Calculated properties

- ScGa2Al3 [P4/mmm]: PBEsol V/N 16.6 Å^3/atom
- HNa3O [R3c]: rev-vdW-DF2 V/N 16.0 Å^3/atom
- SrTeO3 [R3c]: r2SCAN V/N 17.7 Å^3/atom; vs experimental value: SrTeO3 (C2): volume 17.89 Å³/atom (295 K, diffraction)
- F2K2O2Ti [P2_1/m]: r2SCAN+rVV10 V/N 14.7 Å^3/atom
- Cs2KSc3Zr2S10 [Cm]: r2SCAN+rVV10 V/N 27.0 Å^3/atom
- BeGeOs [P4/nmm]: r2SCAN V/N 12.6 Å^3/atom
- RaRu2B2 [I4/mmm]: r2SCAN V/N 18.8 Å^3/atom
- Li4Na2S3 [I4/mmm]: r2SCAN+rVV10 V/N 16.6 Å^3/atom
- ordered HgMo2Te1.5Se2.5 [Pm]: r2SCAN+rVV10 V/N 23.4 Å^3/atom
- Mg3PbSe [P-4m2]: r2SCAN+rVV10 V/N 26.7 Å^3/atom
- Ga8Ge3Pt6Zn [P-4m2]: r2SCAN V/N 17.5 Å^3/atom
- AsBa3N [Pnma]: r2SCAN V/N 31.5 Å^3/atom
- Ni2Zn3 [P4/m]: r2SCAN V/N 12.0 Å^3/atom
- BaH2N2Ra [P2_1/m]: r2SCAN V/N 18.7 Å^3/atom
- BKNa2O3 [Pmmn]: r2SCAN V/N 13.2 Å^3/atom; vs experimental value: volume 13.45 Å³/atom (diffraction)
- LiSrCo4P4 [P4/mmm]: PBEsol V/N 13.9 Å^3/atom